Computed values

crystal  symmetry  case  functional  result  experiment
Mg₃OSe₂  Immm  -  MS0  V/N 16.6 Å^3/atom  -
PdAu3Sn6  P3m1  -2.4% biaxial strain in the (0001) plane, other dimensions held  r2SCAN meta-GGA  calculated electronic band gap 0.00 eV  -
high-pressure clinoenstatite (MgSiO3)  C2/c  +5.4% shear strain between [001] and [010]  DFT (PBEsol)  elastic strain energy 8.519 meV per atom; shearing stress (τ) 4.984 GPa  -
Ga₂MgSSe₃  P1  ε_[001] = +2%, uniaxial  HSE06 hybrid DFT  unit cell dimension a 5.642 Å; unit-cell parameter b 5.721 Å; c-axis length 6.797 Å; density 4.097 g/cm^3; mean nearest-neighbour (NN) spacing 2.375 Å; maximum distance from Ga to its first-shell neighbors 2.425 Å  -
magnesium tetraboride  Pnma  +1.2% (001) biaxial strain  HSE06 hybrid DFT  V/N 9.0 Å^3/atom  unstrained MgB4 (Pnma): volume = 9.04 Å³/atom (diffraction)
stannite-type CZTS  -  -  BEEF-vdW  V/N 20.9 Å^3/atom  Cu2ZnSnS4 (I-4): volume = 20.02 Å³/atom (293 K, diffraction)
CuLaSe₃  R3̄c  -  r2SCAN meta-GGA  ΔE_f -1.16 eV atom⁻¹  -
C₉Fe₃O₉Te₂  P1̄  -  r2SCAN+rVV10  maximum distance from Fe to its first-shell neighbors 1.781 Å  -